{"compound": "AuAg", "space_group": "R3̄m, No. 166", "method": "HSE", "computed electronic band gap [eV]": 0.00}
{"compound": "cubic perovskite CsYbCl3", "space_group": "Pm-3m", "system": "+2.4% uniaxial strain along [110]", "method": "GGA-PBEsol", "strain energy [meV per atom]": 1.785}
{"compound": "AuCoO2", "space_group": "P63/mmc", "method": "HSE", "lowest q = 0 optical phonon frequency ν_opt (minus sign if imaginary) [cm-1]": 61.16}
{"compound": "Cu₃Al₃SeS₅", "space_group": "P31m, No. 157", "method": "HSE", "computed electronic band gap [eV]": 0.62}
{"compound": "ScAlTa₂O₈", "space_group": "P2/m, No. 10", "method": "GGA-PBEsol", "bulk elastic modulus [GPa]": 214}
{"compound": "LaHgAsO", "space_group": "P4/nmm, No. 129", "method": "r²SCAN", "lowest q = 0 optical phonon frequency ν_opt (minus sign if imaginary) [cm-1]": 28.35}
{"compound": "InGaZnO₄", "space_group": "R3m, No. 160", "system": "-3% isotropic strain within the (0001) plane", "measured": "unstrained InGaZnO4 (R-3m): band gap = 3.27 eV (powder, optical gap)", "method": "HSE", "computed lowest direct bandgap [eV]": 2.983}
{"compound": "BaCu2O3", "space_group": "Cmmm", "method": "HSE12", "volume [Å^3/atom]": 14.9}
{"compound": "LaLuTa₂O₈", "space_group": "C2, No. 5", "method": "HSE", "volume [Å^3/atom]": 12.8}
{"compound": "Na₃ClF₂", "space_group": "P3̄m1, No. 164", "method": "LDA", "G_Hill [GPa]": 27.67, "isotropic Young's modulus in the Voigt–Reuss–Hill (VRH) scheme [GPa]": 69.14, "elastic tensor component C11 [GPa]": 81.98, "elastic tensor component C12 [GPa]": 28.55, "elastic tensor component C13 [GPa]": 30.95}
{"compound": "Zr2PtSi2", "space_group": "Immm", "method": "r²SCAN", "D(E) averaged from about 0.2 eV below to about 0.2 eV above E_F [states/eV per atom]": 0.509, "isotropically averaged Drude plasma energy [eV]": 4.280, "orientation-averaged ρλ product [10⁻¹⁶ Ω m²]": 13.80}
{"compound": "Sr3Ca3GeO8", "space_group": "C2/m", "method": "r²SCAN+D3(BJ)-ATM", "remark": "doubtful", "harmonic mean of the directional hole effective masses [mₑ]": 1.184}